Computed values

Calculations on Fe4CoGa5 (P4/mmm, no. 123) (biaxial ε∥ = +1%, (001) plane) with BEEF-vdW yield a calculated band gap Eg of 0.00 eV.
Calculations on UCo2Ge2 (I4/mmm, no. 139) (ε_biax = +2.4% in the (001) plane, all other strains zero) with DFT-r2SCAN yield a calculated band gap Eg of 0.00 eV. When unstrained UCo2Ge2 (LT, ThCr2Si2 type, I4/mmm) is measured, the band gap is 0 eV (a metal, no gap).
Calculations on MgTi2C (R-3m, no. 166) ([11-20], [0001] shear strain component = +5.4%) with DFT-r2SCAN yield a calculated band gap Eg of 0.00 eV.
With B3LYP, we obtain for copper(I) tetracyanoborate (P-43m, no. 215) (biaxial ε∥ = +2%, (110) plane) (remark: doubtful: the step to a band edge, which was taken from another method's bands, may not hold here) a calculated band gap Eg of 5.05 eV.
Calculations on NbPdNO (P4/nmm, no. 129) (using the NbNiNO cell parameters) with DFT-HSE06 yield a calculated band gap Eg of 0.00 eV.
With DFT-PBEsol, we obtain for vanadium hemicarbide (Pnma, no. 62) a calculated band gap Eg of 0.00 eV. Experiment gives VC0.5 (alloy, orthorhombic, Pbcn) a band gap of 0 eV (a metal, no gap).
With ωB97X, we obtain for PdGeTe3 (C2/m, no. 12) (remark: doubtful) a calculated band gap Eg of 5.08 eV.
Calculations on B2 RhIn (ε_biax = +3% in the (001) plane, all other strains zero) with SG4 yield a calculated band gap Eg of 0.00 eV.
With DFT-HSE06, we obtain for In6GaP2Sb5 (R3m, no. 160) (at 1.5 gigapascals) a calculated band gap Eg of 0.00 eV.
Calculations on Sc6Fe3Zn3BC2 (C2/m, no. 12) with DFT-r2SCAN yield a calculated band gap Eg of 0.00 eV.
With HISS, we obtain for diyttrium triselenide (P-3m1, no. 164) ([1-100], [0001] shear strain component = +1.5%) a calculated band gap Eg of 2.14 eV.
With r2SCAN+rVV10, we obtain for MoWCo4Ni2 (Cmmm) (-1.2% biaxial strain in the (010) plane) a calculated band gap Eg of 0.00 eV.
Calculations on CoNi2Si6 (I4/mmm, no. 139) with DFT-PBEsol yield a calculated band gap Eg of 0.00 eV.
With DFT-r2SCAN, we obtain for CaMgSb (I4/mmm, no. 139) (-1% uniaxial deformation along [001]) a calculated band gap Eg of 0.00 eV.
Calculations on WRu2Pt (Amm2, no. 38) (biaxial ε∥ = -3%, (001) plane) with DFT-HSE06 yield a calculated band gap Eg of 0.00 eV.
Calculations on SrGa4Ge3 (P4/mmm, no. 123) with LDA (VWN) yield a calculated band gap Eg of 0.00 eV.
Calculations on Ag5Au2 (C2/m) (+2% biaxial strain in the (100) plane, other dimensions held) with WC yield a calculated band gap Eg of 0.00 eV.
With DFT-r2SCAN, we obtain for Be2HgZn2Se5 (R3m) (+1.5% uniaxial strain along [11-20], other dimensions held) a calculated band gap Eg of 1.03 eV.
With DFT-HSE06, we obtain for HgIn4Sb4Se (R3m, no. 160) (using the HgIn4Sb4S cell parameters) a calculated band gap Eg of 0.24 eV.
With DFT-HSE06, we obtain for LaLu2TaO7 (Cmcm, no. 63) (biaxial ε∥ = +0.75%, (001) plane) a calculated band gap Eg of 5.11 eV.
Calculations on hafnium(IV) oxide (Pbcn, no. 60) (-0.75% uniaxial deformation along [001]) with DFT-HSE06 yield a calculated band gap Eg of 6.43 eV. Experimentally, unstrained HfO2 (monoclinic, P21/c) has a band gap of 5.7 eV.
Calculations on xenon (P63/mmc, no. 194) with HSE06+D3 yield a calculated band gap Eg of 7.38 eV. In the lab, Xe (Fm-3m) shows a band gap of 9.33 eV (limit of the j=3/2 exciton series).
Calculations on Ge2SnSSe2 (C2, no. 5) (C2 site ordering, fraction of unlike pairs = 50%) with HSEsol yield a calculated band gap Eg of 0.31 eV.
Calculations on CuAgBiF8 (Cm, no. 8) with v2-sregTM (remark: doubtful: the gap is so narrow that the bands may be crossed or inverted) yield a calculated band gap Eg of 0.02 eV.